Computed values

HSE predicts that SrPbO3 (R-3) has a calculated energy band gap of 2.9 eV. When SrPbO3 (Pnma) is measured, the band gap is 1.76 eV (optical).
a photodiode's simulation (drift-diffusion, with HSE06's gap and carriers and r2SCAN's spectrum) gives IrSbSe (Pmn21) (wavelength: 980, thickness: 1000, diameter: 20, bias: 1, gap: HSE06, bands: hse06) (remark: for evenly absorbed light, since the calculation absorbs none) a bandwidth (BW) as a photodiode of 13.14 GHz and a photodiode saturation current density of 1825.1 A/cm².
AMSET without the carriers' screening of phonons (r2SCAN's bands fitted to HSE06's, with spin-orbit coupling) predicts that O$_{5}$V$_{2}$ (No. 12) has a μ$_{n}$ at 900 K from AMSET of 1 cm²/(V s), a maximum n-type power factor at 900 K (AMSET) of 1.9 μW/(cm K²), a Seebeck coefficient calculated with AMSET at 900 K and an electron concentration of 10¹⁹ cm⁻³ of -540 μV K⁻¹, a maximum figure of merit zT under electron doping at 900 K using an assumed lattice thermal conductivity of 0.16, an AMSET-calculated n-type mobility at 900 K along the axis with the second-highest mobility of 0.0 cm²/(V s) and an intrinsic electron–polar-phonon scattering rate at 900 K of 577.5 per ps.
r²SCAN gives NiO$_{3}$Sr$_{2}$ (No. 71) a bulk modulus B of 116 GPa.
DD-r2SCANH with spin-orbit coupling gives ZrTiO4 (P2/c) an E$_{g}$^dir − E$_{g}$ (DD-r2SCANH) of 0.36 eV.
strained cells' levels (r2SCAN, without spin-orbit coupling) gives Au$_{3}$Cu$_{3}$Se$_{8}$Ta$_{2}$ (No. 21) a deformation potential constant for holes of 0.9 eV.
r2SCAN+rVV10 gives the (-111) facet of Cs$_{4}$S$_{2}$SeTe$_{3}$ (No. 1) a surface formation energy of 0.3 J m-2.
HSE predicts that Bi$_{13}$O$_{20}$ (No. 195) has a calculated smallest direct gap of 1.68 eV.
vdW-DF3-opt2 gives B$_{4}$H$_{2}$Mg$_{3}$ (No. 164) a total magnetic moment per atom of 0.0 μ_B/atom.
r²SCAN predicts that RbIrNbO6 (P2) (remark: the magnetic order is undecided) has a maximum on-site magnetic moment of 1.04 Bohr magnetons, a spontaneous magnetization of 0.13 T and an energetic preference for ferromagnetism over the lowest-lying alternative ordering of -11 meV per magnetic atom.
HSE gives ZnInGaAsPS (Cm) a calculated energy band gap of 1.6 eV.
r2SCAN+rVV10 predicts that NbScTe$_{3}$ (No. 156) has an atomic volume of 27 Å³/atom.